DFT results

Calculations on FeMgAs [Pnma, #62] with PBE yield a mean atomic volume of 15.4 Å3/atom.
Calculations on ordered Ga0.75In0.25P [Cm, #8] with PBE yield a ΔE_f of -0.35 eV per atom.
Experimentally, ZrO2 (cubic fluorite, Fm-3m) at ambient pressure has a band gap of 5.8 eV (indirect). Calculations on cubic ZrO2 [Fm-3m, #225] (under an applied pressure of 6 GPa) with GW (G0W0@PBE) yield a theoretical bandgap of 4.79 eV.
With PBEsol, we obtain for Mn2SSe [C2/m] (-0.8% uniaxial strain along [001]) (remark: doubtful: the gap is so narrow that the bands may be inverted) a CBM effective mass of 0.77 m0.
Calculations on TaWCo6 [P4/mmm] (-2.4% biaxial strain in the (001) plane) with PBEsol yield a lattice parameter along the a axis of 3.482 Å, a lattice parameter c of 7.296 Å, a crystallographic density D_x of 13.48 g/cm^3, an average nearest-neighbor distance ⟨d_NN⟩ of 2.462 Å, a minimum first-shell coordination distance d_min of Ta of 2.462 Å and a maximum first-shell bond length around tantalum of 2.551 Å.
With SevenNet-0 (machine-learned potential), we obtain for SnSi5C6 [C2] (+0.8% biaxial strain in the (100) plane) a mean atomic volume of 11.5 Å3/atom.
With LDA, we obtain for Sc2Ba3O6 [I4/mmm, #139] (lattice fixed to that of Ba3In2O6) a hole effective mass (harmonic mean over directions) of 1.369 m0.
Experiment gives Bi2Rh (P21/c) a volume of 24.14 Å³/atom (diffraction). Calculations on monoclinic Bi2Rh with PBE yield a mean atomic volume of 26.1 Å3/atom.
With GW (G0W0@LDA), we obtain for TiSiO4 [Cmmm, #65] ((001)-plane biaxial strain: +1.6%, cell clamped out of plane) a theoretical bandgap of 2.77 eV.
With PBEsol, we obtain for ordered MnP0.5As0.5 [Pmn2_1, #31] ((001) biaxial strain, ε = -1.5%) (remark: doubtful: the average over energy may be far from the value at the Fermi level itself, and can even change the other way) a density of states within about 0.2 eV of the Fermi energy of 0.530 states/eV per atom.
Calculations on AlIn2PAs2 [I-4m2, #119] with PBE yield a mean atomic volume of 26.4 Å3/atom.
Calculations on ZnPbS2 [R3m, #160] (lattice fixed to that of PbCdS2) with HSE06@PBE yield a theoretical bandgap of 2.02 eV.